Computed values

Crystal & Space group & System & Theory & Volume [Å³/atom] & lab value \\
\hline
SnHfS$_2$Se$_2$ & P3m1 & -0.75% [11$\bar{2}$0] uniaxial strain & r²SCAN+D3(BJ) & 24.3 & - \\
Al$_2$Ga$_2$SbAs$_3$ & Amm2 & - & PBEsol & 24.2 & - \\
PdNi & P$\bar{3}$m1 & -0.5% [11$\bar{2}$0] uniaxial strain & EAM (force field) & 13.1 & - \\
maldonite (BiAu$_2$) & - & - & r2SCAN & 21.6 & volume 20.87 Å³/atom (diffraction) \\
Zn$_3$Eu & Fm$\bar{3}$m & - & PBEsol & 18.2 & - \\
WNbS$_2$Se$_2$ & P$\bar{6}$m2 & - & PBE+D3(BJ) & 19.2 & - \\
SnSrS$_3$ & R3m & - & rev-vdW-DF2 & 24.1 & - \\
Si4GeC3 & P-43m & - & PBE & 12.9 & - \\
Ti4Cr2CN & P-3m1 & - & PBE & 12.9 & - \\
NbBa$_2$ScO$_6$ & P4/mmm & - & PBE & 14.3 & - \\
Ga$_3$BSb$_4$ & R3m & - & PBE & 27.0 & - \\
CdMgS$_2$ & R3m & - & PBE & 24.6 & - \\
GeBi2Sb2Te7 & P-3m1 & - & rev-vdW-DF2 & 32.6 & - \\
TaTiSi$_4$ & F222 & - & PBE & 14.4 & - \\
ZnCaRb$_2$F$_6$ & P4/mmm & - & PET-MAD-S 1.6+D3(BJ) (machine-learned potential) & 15.6 & - \\
Ga$_5$As$_2$Sb$_3$ & R3m & (0001) plane strained biaxially by -2% & SevenNet-l3i5+D3(BJ) (machine-learned potential) & 25.2 & - \\
C2Si3 & C2/m & - & r2SCAN & 12.2 & - \\
In4Ga2P3Sb3 & Cm & -1.6% biaxial strain in the (001) plane & MACE-MPA-0+D3(BJ) (machine-learned potential) & 27.3 & - \\
TiCrCN & Cm & +2.4% [010] uniaxial strain & PET-OMat-S (machine-learned potential) & 9.5 & - \\
4H-SiC & - & - & vdW-DF-C09 & 10.6 & SiC (24-layer polytype, R3m): volume 10.37 Å³/atom (diffraction) \\
MgZnSiO4 & Imma & - & rigid-ion Morse (force field) & 9.5 & - \\
WSe3 & Pm-3m & - & PBE & 30.2 & - \\
WNbSi$_4$ & Amm2 & (010) plane strained biaxially by +0.75% & PET-OMat-S (machine-learned potential) & 14.6 & - \\
Cd$_5$SeTe$_4$ & I4/mmm & at p = 1 GPa & PBEsol & 25.7 & - \\